Computed values

1. LiCl (P63mc): MACE-MPA-0 (machine-learned potential) volume 22 Å³ per atom [measured: LiCl (Fm-3m): volume = 17.00 Å³/atom (diffraction)]
2. RuCo₃Si₈ (ruthenium cobalt silicide) (R3̄m): GGA-PBEsol volume 13 Å³ per atom
3. GaBSb₂ (P6̄m2): rVV10 average vF 4.037 10⁵ m/s
4. TaTi3Si8 (Pmm2): GGA-PBEsol average DOS within approximately ±0.4 eV of the Fermi level 0.336 states/eV per atom
5. Cu₆SbAsSe₈ (Amm2), +1.5% biaxial strain in the (001) plane: r²SCAN+D4 average DOS within approximately ±0.4 eV of the Fermi level 0.348 states/eV per atom
6. TiSSe (P2₁/m): PBE+D3(BJ) average DOS within approximately ±0.2 eV of the Fermi level 0.246 states/eV per atom
7. intermetallic Ni₅CuBi₂ (Amm2): GGA-PBEsol average DOS within approximately ±0.2 eV of the Fermi level 1.024 states/eV per atom
8. intermetallic Fe₈Co₇Ni (P4/mmm): GGA-PBEsol net spin moment 2.2 Bohr magnetons per atom
9. Sr₂HfSnO₆ (strontium hafnium tin oxide) (I4/m), +3% biaxial strain in the (001) plane: PET-OMat-S (machine-learned potential) volume 14 Å³ per atom
10. Fe₂SSe (P4/nmm), -3% biaxial strain in the (001) plane: rev-vdW-DF2 (remark: doubtful) volume 16 Å³ per atom
11. BaFe₂HfO₆ (barium iron hafnium oxide) (P4/mmm), on the lattice of BaAl2HfO6: r²SCAN+rVV10 average DOS within approximately ±0.2 eV of the Fermi level 0.367 states/eV per atom, spin polarization P close to the Fermi level -40.10 %, maximum site-projected spin moment 2.414 μB
12. Zr3CN2 (C2/m), on the lattice of Ti3CN2: r²SCAN calculated E_gap 0.0 eV
13. In₂GeSiO₇ (Cm): PBE+D3(BJ) (remark: doubtful) hole effective mass (harmonic mean over directions) 2.324 m₀
14. rocksalt magnesium telluride: GW (G0W0@PBE) calculated lowest direct bandgap 3.070 eV [measured: MgTe (zincblende, F-43m): band gap = 3.4 eV (direct, low temperature)]
15. Mg₂Cd₃SeTe₄ (Cm), on the lattice of Mg2Zn3SeTe4: mBJ me* 0.22 m₀
16. In₄GaAlP₆ (indium gallium aluminum phosphide) (Cm), +3% uniaxial strain along [100]: HSE calculated E_gap 1.8 eV
17. Al₃In₅O₁₂ (aluminum indium oxide) (P1): MACE-MPA-0 (machine-learned potential) ΔHf -2.2 eV atom⁻¹
18. CsBiMo2O8 (P-3m1), on the lattice of CsInMo2O8: SCAN me* 1.27 m₀
19. intermetallic CoAg₂Cu (P2/m): EAM (force field) volume 15 Å³ per atom
20. ScBiSe2Te (R3m): PET-OMat-S+D3(BJ) (machine-learned potential) ΔHf -0.9 eV atom⁻¹
21. InGaPAs (R3m), -2.4% biaxial strain in the (0001) plane: LDA (remark: without LO-TO splitting) highest phonon wavenumber at q = 0 (without LO–TO splitting) 330 cm⁻¹
22. ZrSnS₄ (zirconium tin sulfide), nanosheet: GGA-PBE cell length a 3.674 Å, b-axis lattice constant 6.468 Å, ⟨dNN⟩ 2.569 Å, distance between the outermost atomic planes 2.930 Å
23. NbPt2 (Immm), on the lattice of VPt2: GGA-PBEsol ⟨dNN⟩ 2.697 Å, Nb-site bond length averaged over the 12 nearest neighbours 2.714 Å
24. SrMgS₂ (strontium magnesium sulfide) (R3̄m), +2% uniaxial strain along [11-20]: LAK volume 23 Å³ per atom